DFT results

Q: What does LDA give for Si2CO2 [I-4m2, no. 119]?
A: The calculated band gap is 2.6 eV.

Task: estimate the HSE06@PBE result for WMoSe4 [P-6m2, no. 187].
Answer: calculated smallest direct gap 1.873 eV
As measured, WMoSe4 (alloy, P63/mmc) has a smallest direct gap of 1.6 eV (80 K, reflectance).

Q: What does PBE+U give for Li6Ti2VF18 [P-3]?
A: The magnetic moment is 0.0 μB/atom.

Q: What does PET-MAD-S 1.6 (machine-learned potential) give for βII-Li3VO4?
A: The volume is 10 Å³/atom.
Experiment gives it a volume of 10.65 Å³/atom (diffraction).